Simulation summary

[DFT (PBE)] ordered HgS0.25Se0.25Te0.5 in Pm, monoclinic, at 1.5 GPa: lattice constant a = 6.296 Å, lattice constant b = 4.471 Å, lattice constant c = 8.961 Å, density = 7.693 g/cm³, mean distance to the nearest neighbour = 2.670 Å, mean distance from the Hg site to its 4 nearest neighbours = 2.741 Å
[PBE+D3(BJ)] Bi4Se3Te3 in Pm, +1.5% biaxial strain in the (001) plane: lattice constant a = 11.99 Å, lattice constant b = 4.295 Å, lattice constant c = 12.01 Å, density = 7.816 g/cm³, mean distance to the nearest neighbour = 2.891 Å, shortest distance from Te to its first shell of neighbours = 2.944 Å
[rev-vdW-DF2] SnO in Cmc21, orthorhombic: lattice constant a = 4.600 Å, lattice constant b = 5.155 Å, lattice constant c = 12.12 Å, density = 6.224 g/cm³, mean distance to the nearest neighbour = 2.162 Å, shortest distance from O to its first shell of neighbours = 2.162 Å [experimental value: a = 5, b = 5.72, c = 11.12 Å (diffraction, on the paper's own axes); SnO (tetragonal, PbO (red) type, P4/nmm): density = 6.25 g/cm³]
[r2SCAN meta-GGA] K3TaO8 in I-42m, tetragonal: lattice constant a = 6.812 Å, lattice constant c = 7.767 Å, density = 3.928 g/cm³, mean distance to the nearest neighbour = 1.838 Å, shortest distance from K to its first shell of neighbours = 2.672 Å, longest distance from K to its first shell of neighbours = 2.772 Å [experimental value: a = 6.79, c = 7.9 Å (K3CrO8 type)]